Relaxed structures from a DFT study of interstitial Fe in SnO (P4/nmm)

They can include metastable forms and reference structures, such as a clean host or a free molecule. Learned potentials proposed many of the starting structures, and made any amorphous part.

A periodic cell (FeO24Sn24, charge +2, net moment 2 μB), relaxed in DD-RSH-CAM with forces of up to 0.14 eV/Å left:
49
Lattice="7.5891 -3.7946 4.7668 3.7946 7.5891 -4.7668 -3.7946 7.5891 4.7668" pbc="T T T"
Sn 2.839 2.776 -1.163
Sn 2.867 6.601 -1.097
Sn 2.848 10.473 -1.083
Sn 6.57 6.696 -0.902
O 0.855 2.804 -0.111
O 4.893 2.788 -0.099
O 10.281 4.796 -0.089
O 8.516 2.858 0.017
O 2.876 4.602 -0.005
O 6.65 4.802 -0.023
O 1.002 6.572 0.01
O 2.849 8.535 -0.036
O 0.968 10.46 0.032
O 4.692 6.594 0.13
O 8.485 6.726 0.078
O 4.664 10.503 0.126
O 6.577 8.58 0.298
Sn 5.099 0.933 0.935
Sn 0.63 0.976 1.008
Sn 4.727 4.633 1.13
Sn 0.962 4.679 1.101
Sn 8.481 4.744 1.137
Sn 0.997 8.513 1.13
Sn 0.926 12.391 1.098
Sn 4.636 8.542 1.243
Fe 2.878 0.983 2.086
Sn 2.929 10.498 3.54
Sn 6.527 -0.864 3.608
Sn 2.938 6.521 3.552
Sn 6.686 6.588 3.637
Sn -0.969 6.705 3.626
Sn 6.561 10.41 3.574
Sn 6.654 2.821 3.671
Sn 2.784 2.837 3.884
O 3.012 8.484 4.588
O 4.792 6.544 4.746
O -2.976 6.724 4.687
O 1.057 6.668 4.666
O -0.896 8.54 4.745
O 6.624 8.529 4.704
O 6.641 0.955 4.788
O 4.75 2.84 4.82
O 2.854 4.695 4.804
O 6.715 4.694 4.788
O -0.975 4.878 4.774
Sn 4.807 8.502 5.842
Sn 4.801 4.736 5.917
Sn 0.909 4.851 5.902
Sn 4.778 0.978 5.995

A periodic cell (FeO24Sn24, charge +2, net moment 4 μB), relaxed in DD-RSH-CAM with forces of up to 0.15 eV/Å left:
49
Lattice="7.5891 -3.7946 4.7668 3.7946 7.5891 -4.7668 -3.7946 7.5891 4.7668" pbc="T T T"
Sn 2.835 2.784 -1.146
Sn 2.86 6.597 -1.099
Sn 2.847 10.461 -1.096
Sn 6.592 6.684 -0.859
O 10.208 4.801 -0.178
O 0.826 2.8 -0.114
O 4.918 2.776 -0.118
O 2.866 8.526 -0.051
O 8.53 2.841 0.018
O 2.874 4.589 -0.007
O 6.673 4.789 -0.033
O 1.024 6.567 0.031
O 0.991 10.458 0.035
O 2.852 0.965 0.118
O 4.712 6.575 0.114
O 8.482 6.744 0.095
O 4.671 10.512 0.12
O 6.558 8.581 0.31
Sn 5.191 0.939 0.945
Sn 0.487 0.971 0.96
Sn 4.732 4.62 1.121
Sn 0.961 4.679 1.113
Sn 8.48 4.724 1.143
Sn 1.02 8.514 1.136
Sn 0.927 12.389 1.075
Sn 4.62 8.537 1.25
Fe 2.843 0.997 2.035
Sn 2.951 6.521 3.532
Sn 6.54 10.379 3.527
Sn 2.948 10.484 3.514
Sn 6.517 -0.822 3.578
Sn 6.696 6.563 3.65
Sn -0.961 6.713 3.631
Sn 6.672 2.831 3.695
Sn 2.793 2.859 3.933
O 3.058 8.476 4.571
O 4.805 6.536 4.742
O -3.008 6.733 4.665
O 1.069 6.696 4.662
O 6.637 8.51 4.688
O 6.637 0.972 4.817
O 4.737 2.848 4.83
O 2.836 4.713 4.805
O 6.721 4.688 4.827
O -0.98 4.891 4.751
Sn 4.837 8.494 5.835
Sn 4.798 4.75 5.939
Sn 0.898 4.867 5.905
Sn 4.784 0.986 6.029

A periodic cell (FeO24Sn24, charge +1, net moment 1 μB), relaxed in DD-RSH-CAM:
49
Lattice="7.5891 -3.7946 4.7668 3.7946 7.5891 -4.7668 -3.7946 7.5891 4.7668" pbc="T T T"
Sn 2.847 2.782 -1.161
Sn 2.848 6.612 -1.088
Sn 2.846 10.462 -1.087
Sn 6.6 6.749 -0.899
O 0.872 2.78 -0.113
O 4.901 2.833 -0.114
O 10.256 4.776 -0.108
O 8.491 2.866 0.012
O 2.869 4.623 -0.01
O 6.66 4.836 -0.047
O 1.005 6.582 0.05
O 2.824 8.54 -0.03
O 0.964 10.479 0.036
O 4.689 6.624 0.103
O 8.511 6.737 0.091
O 4.672 10.473 0.114
O 6.581 8.571 0.375
Sn 5.069 0.937 0.927
Sn 0.586 0.955 0.995
Sn 0.975 4.665 1.114
Sn 4.742 4.656 1.107
Sn 8.468 4.752 1.136
Sn 0.99 8.525 1.139
Sn 0.933 12.403 1.086
Sn 4.618 8.541 1.261
Fe 2.831 0.989 2.029
Sn 2.934 6.515 3.543
Sn 2.919 10.504 3.52
Sn 6.542 -0.855 3.59
Sn -0.939 6.696 3.613
Sn 6.546 10.397 3.559
Sn 6.668 2.82 3.694
Sn 6.674 6.592 3.665
Sn 2.817 2.783 3.894
O 2.985 8.492 4.565
O 1.082 6.628 4.663
O -2.968 6.715 4.655
O -0.839 8.537 4.738
O 6.602 8.541 4.721
O 6.669 0.942 4.803
O 4.777 2.813 4.845
O 2.866 4.659 4.785
O 6.701 4.71 4.811
O -0.966 4.86 4.765
O 4.771 6.553 4.76
Sn 4.768 8.515 5.836
Sn 4.781 4.73 5.926
Sn 0.927 4.828 5.899
Sn 4.807 0.967 6.038

A periodic cell (FeO24Sn24, charge +1, net moment 3 μB), relaxed in DD-RSH-CAM with forces of up to 0.16 eV/Å left:
49
Lattice="7.5891 -3.7946 4.7668 3.7946 7.5891 -4.7668 -3.7946 7.5891 4.7668" pbc="T T T"
Sn 2.829 2.782 -1.174
Sn 2.852 6.596 -1.088
Sn 2.849 10.468 -1.085
Sn 6.58 6.702 -0.887
O 0.865 2.794 -0.113
O 4.903 2.824 -0.133
O 10.27 4.777 -0.103
O 8.507 2.863 0.014
O 2.862 4.602 0.004
O 6.665 4.812 -0.018
O 1.012 6.583 0.047
O 2.841 8.532 -0.038
O 0.972 10.47 0.034
O 4.687 6.589 0.125
O 8.501 6.727 0.087
O 4.665 10.494 0.137
O 6.57 8.57 0.332
Sn 5.077 0.945 0.898
Sn 0.62 0.96 0.998
Sn 4.732 4.628 1.122
Sn 0.961 4.668 1.118
Sn 8.49 4.747 1.142
Sn 1.001 8.521 1.144
Sn 0.929 12.402 1.087
Sn 4.624 8.537 1.255
Fe 2.869 0.986 2.09
Sn 2.939 6.513 3.542
Sn 2.932 10.51 3.52
Sn 6.54 -0.863 3.592
Sn -0.953 6.707 3.603
Sn 6.556 10.408 3.559
Sn 6.664 2.827 3.689
Sn 6.681 6.584 3.654
Sn 2.789 2.826 3.907
O 2.997 8.492 4.547
O 1.076 6.649 4.65
O -2.971 6.711 4.654
O -0.865 8.545 4.725
O 6.606 8.53 4.709
O 6.651 0.953 4.797
O 4.759 2.833 4.837
O 2.854 4.684 4.809
O 6.713 4.709 4.82
O -0.974 4.879 4.766
O 4.78 6.546 4.754
Sn 4.781 8.513 5.831
Sn 4.79 4.735 5.935
Sn 0.909 4.855 5.902
Sn 4.788 0.969 6.013
